Computed values

crystal, space group, functional, remark, volume [Å³ per atom], measured
monoclinic Cr2Ag2SbS6, "C2/m, monoclinic", r²SCAN, -, 23, -
Ta3Nb3Mo2, R-3m, r2SCAN+SOC, -, 17, -
monoclinic Ge3Si4C3, "Cm, monoclinic", r²SCAN, -, 14, -
monoclinic Hf3MoS4Te2Se2, "Cm, monoclinic", GGA-PBEsol, -, 23, -
orthorhombic Ni5PdGe3, "Amm2, orthorhombic", r²SCAN, -, 12, -
monoclinic ZrGe3O8, "P2, monoclinic", r²SCAN, -, 10, -
Li4Nb4S7O, Cm, GGA-PBEsol, -, 15, -
PdPt2Ni5, Cmmm, EAM (force field), -, 12, -
cubic AgAu3GeSb3, "Pm-3m, cubic", PET-OMat-S (machine-learned potential), -, 23, -
trigonal BaGeOsO6, "P312, trigonal", HSE06, -, 14, -
monoclinic LiCrBr4, "P2/m, monoclinic", vdW-DF-C09, -, 23, -
rhombohedral VB3, "R-3m, rhombohedral", r2SCAN+D3(BJ), -, 8, -
orthorhombic La2CoPtGe4, "Amm2, orthorhombic", r²SCAN, -, 20, -
cubic Mo3W, "Fm-3m, cubic", GGA-PBEsol, -, 15, -
orthorhombic ScPtAl, "Pnma, orthorhombic", r²SCAN, -, 17, -
monoclinic Y3Zn2Si4, "C2/m, monoclinic", r²SCAN, -, 19, -
inverse Heusler Mn2CoAl, -, GGA-PBEsol, doubtful, 11, -
trigonal GaGeO3, "P-31m, trigonal", SCAN+rVV10, -, 12, -
monoclinic YInSe2S, "Cm, monoclinic", PET-MAD-S 1.6+D3(BJ) (machine-learned potential), -, 28, -
ilmenite-type MgGeO3, R-3, SevenNet-0 (machine-learned potential), -, 10, volume 9.67 Å³/atom (diffraction)
cubic KNa2GaH6, "Fm-3m, cubic", GGA-PBEsol, -, 14, -
tetragonal Cs2TaCl4I2, "I4/mmm, tetragonal", GGA-PBEsol, -, 34, -
rhombohedral Ba2Pd6CuP, "R-3m, rhombohedral", r²SCAN, -, 21, -
tetragonal RbK2MoSe4, "I-42m, tetragonal", r²SCAN, -, 33, -